Formula; Symmetry; System; observed; Method; Remark; Result
YCrF6; R-3, rhombohedral; -; -; PBEsol+DMFT; -; "largest screened d-shell local moment in the paramagnetic phase 2.931 Bohr magnetons; maximum equal-time d-shell moment 3.014 Bohr magnetons"
AlSbO4; P2/c, monoclinic; -; -; GGA-PBEsol; -; ΔEf -2.15 eV atom⁻¹
zinc-blende BeSe; -; +2.4% biaxial strain in the (111) plane, other dimensions held; unstrained BeSe (adamantine, F-43m): band gap 4.3 eV (300 K); evGW0@r²SCAN; -; computed energy band gap 4.12 eV
SrPb4Se5; Immm, orthorhombic; -; -; GGA-PBEsol; -; ΔEf -0.84 eV atom⁻¹
LiYRhAs; F-43m, cubic; -; -; HSE; -; computed minimum direct band gap 0.848 eV
YMg5; P6/mmm, hexagonal; -; -; LDA (VWN); -; density of states within about 0.2 eV of the Fermi energy 0.598 states/eV per atom
TiS3; Cmcm, orthorhombic; +1.5% biaxial strain in the (010) plane; unstrained TiS3 (P21/m): volume 18.12 Å³/atom (293 K, diffraction); r²SCAN+rVV10; -; volume per atom 19.3 Å³ per atom
Cd3ZnSe2Te2; P3m1, trigonal; -; -; PET-OMat-S (machine-learned potential); -; volume per atom 31.4 Å³ per atom
Sc5Al2N7; R-3m; +1% biaxial strain in the (0001) plane; -; r²SCAN; -; "frequency of the lowest Γ-point optical mode (negative values denote imaginary frequencies) 91.98 1/cm; direction-averaged lattice contribution to the thermal conductivity at room temperature 15.02 W m⁻¹ K⁻¹; phonon thermal conductivity perpendicular to the c-axis at room temperature 14.76 W m⁻¹ K⁻¹; lattice thermal conductivity in the c direction at room temperature 15.55 W m⁻¹ K⁻¹; lattice thermal conductivity (κxx + κyy + κzz)/3 at room temperature with one isotope per element 15.02 W m⁻¹ K⁻¹"
half-Heusler NbFeBi; -; -; -; PET-OMat-S+D3(BJ) (machine-learned potential); -; volume per atom 18.2 Å³ per atom
LaGe2TaO8; I-4m2, tetragonal; -; -; GGA-PBEsol; -; bulk elastic modulus 181 GPa
NaAgCdGeO4; I-4, tetragonal; -; -; SevenNet-l3i5 (machine-learned potential); -; "modulus of rigidity (Hill average) 19.80 GPa; Young's modulus E in the Hill approximation 54.70 GPa; elastic stiffness constant C11 93.25 GPa; elastic stiffness constant C12 76.62 GPa; elastic stiffness constant C13 62.41 GPa; elastic stiffness constant C33 103.7 GPa"
CuCNS; P63mc; +1.8% shear strain between [0001] and [1-100]; -; GGA-PBEsol; -; "frequency of the lowest Γ-point optical mode (negative values denote imaginary frequencies) 29.55 1/cm; direction-averaged optical dielectric constant 5.039; directionally averaged long-wavelength refractive index 2.245"
CdSnSiO5; C2/c; -; -; r²SCAN+D3(BJ)-ATM; without LO-TO splitting; highest optical phonon frequency at Γ 963 1/cm
Sr4Sb2O; I4mm, tetragonal; -; -; GGA-PBEsol; doubtful; "direction-averaged optical dielectric constant 8.688; directionally averaged long-wavelength refractive index 2.947"
defect chalcopyrite ZnAl2Se4; -; -; -; r²SCAN; -; ΔEf -0.99 eV atom⁻¹